Calculations on the (0001) 4H-Ag surface (space group P6₃/mmc) (film 11.8 angstroms in thickness) with SevenNet-0 (machine-learned potential) yield a surface energy per unit area of 0.73 J m⁻². In experiments on Ag (Fm-3m), the mean surface energy is 1.14 J/m² (crystal-vapor).
With r2SCAN, we obtain for the (001) surface of ReSTe (space group F-43m) (5.0 Å film) a surface energy per unit area of 0.59 J m⁻².
Calculations on cubic Laves phase ZrV₂ with PBEsol yield a N(E) within ~0.4 eV of EF of 1.700 states/eV per atom.
With HSE06@PBE, we obtain for an ultrathin sheet of Bi₃SbTe₆ (space group Pm) (2L) a theoretical band gap of 0.77 eV.
Calculations on LuTlAsCl (space group R3m) with LDA yield an average electron effective mass of 0.71 m_e.
With PBE+D3(BJ), we obtain for the (101) surface of Bi2O2Te (space group I4/mmm) (11.5 Å film) an electron affinity (EA) of 3.39 eV.
Calculations on CdMg₅Se₆ (space group P3m1) with LDA yield an isotropic shear modulus μ (Hill approximation) of 15.17 GPa, a Hill Young's modulus EH of 41.46 GPa, a stiffness matrix element C11 of 73.96 GPa, a stiffness matrix element C12 of 44.63 GPa, a stiffness matrix element C13 of 38.25 GPa and a stiffness matrix element C33 of 75.36 GPa.
With PBEsol, we obtain for delta′-NbN (space group P63/mmc) a V/N of 10.4 Å^3/atom. Measurements on it find a volume of 10.55 Å³/atom (diffraction).
With vdW-DF-cx, we obtain for an ultrathin sheet of HfTiN₂Cl₂ (space group P2₁/m) (1L) an electron affinity (EA) of 5.30 eV.
Calculations on CsK₃Se₂S₄ (space group Cm) with PET-OMAD-S+D3(BJ) (machine-learned potential) yield a ΔEf of -0.96 eV per atom.
Calculations on Zn₂TeSe (space group C2) with Stillinger-Weber (force field) yield a V/N of 25.6 Å^3/atom.
Calculations on Ca2NbTiO6 (space group P4/mmm) with PBE yield a N(E) within ~0.4 eV of EF of 0.210 states/eV per atom.